Calculated properties

r²SCAN+D4 run on RbLiZnO2 (C2/m), Au substituting for Zn, 1 in 6 finished: M_tot per cell = 1 μB, maximum local spin moment = 0.327 μB
DFT (LDA) run on RuAl2 (I4/mmm), (001) surface, 8.4 Å film finished: work function Φ = 3.2 eV
r²SCAN+rVV10 run on PbAl2ZrO6 (P-3m1), (11-20) surface, 6.9 Å film finished: E_vac − E_CBM = 2.9 eV
DFT-PBEsol run on Fe2CoB2(101) slab (P4/mbm, no. 127), film thickness 6.3 Å finished: mean distance to the closest neighbouring atom = 1.969 Å, height difference between the highest and lowest nuclei in the film = 5.628 Å, min. internuclear distance = 1.787 Å
DFT-PBEsol run on ordered AlP0.6As0.4 (C2, no. 5), neutral vacancy on the phosphorus sublattice (site 1 of 2), 30 atoms/cell finished: calculated widest band gap in the vicinity of the Fermi level = 0.836 eV, calculated energy separation between the highest filled and lowest empty states = 0.000 eV
HSE06@PBE run on CuPt-ordered InP0.5As0.5(11-20) slab, film thickness 4.2 Å finished: E_vac − E_CBM = 3.3 eV
vdW-DF3-opt1 run on TaNb14Mo (P4/mmm, no. 123) finished: density of states within about 0.4 eV of the Fermi energy = 1.375 states/eV per atom
HSE12s run on B35 FeGe finished: magnetic moment per atom = 1.3 μB/atom; vs measured: FeGe (P213): net moment = 0.5 μB/atom (on a bulk sample)